Computed values

ordered Hf0.25Zr0.75O2 (C2/m) by PBEsol -> cell volume per atom 12.6 Å³ per atom
CdTe by PBE -> cell volume per atom 35.9 Å³ per atom; vs experiment: volume 34.01 Å³/atom (diffraction)